Calculated properties

* Mg$_2$TiIr$_3$ intermetallic in Cmmm, orthorhombic: r2SCAN meta-GGA average volume per atom 14.7 Å^3/atom
* SrBi2O6 in P42/mnm, no spin: r2SCAN meta-GGA average volume per atom 15.1 Å^3/atom [lab value: SrBi2O6 (P-31m): volume 15.77 Å³/atom (diffraction)]
* V5CAs3 in P63/mcm: DFT (PBEsol) average volume per atom 12.4 Å^3/atom
* double perovskite MoNiBa$_2$O$_6$: r2SCAN meta-GGA average volume per atom 13.0 Å^3/atom [lab value: volume 13.03 Å³/atom (diffraction)]
* Ba$_3$NaSbO$_6$ in R$\bar{3}$c, rhombohedral: r2SCAN meta-GGA average volume per atom 16.6 Å^3/atom
* ordered Mg$_{0.25}$Hg$_{0.75}$N in P$\bar{4}$3m, cubic, no spin: r2SCAN+rVV10 average volume per atom 15.5 Å^3/atom
* Sr$_3$LaC$_2$N$_4$F$_5$ in Cm, monoclinic: r2SCAN meta-GGA average volume per atom 14.4 Å^3/atom
* FeGa3 in P42/mnm: r2SCAN meta-GGA average volume per atom 15.5 Å^3/atom [lab value: volume 16.12 Å³/atom (diffraction)]
* ordered Hf$_{0.25}$Zr$_{0.75}$C in Pm$\bar{3}$m, cubic: DFT (PBEsol) average volume per atom 12.6 Å^3/atom
* bismuth gallium oxide (Bi$_3$GaO$_6$) in Cm, monoclinic, no spin: r2SCANh average volume per atom 15.6 Å^3/atom
* Ti$_8$ON$_3$ in Cmmm, orthorhombic: r2SCAN meta-GGA average volume per atom 12.2 Å^3/atom
* GeTe in Pnma, orthorhombic: r2SCAN+D4 average volume per atom 28.7 Å^3/atom [lab value: GeTe (Fm-3m): volume 27.16 Å³/atom (diffraction)]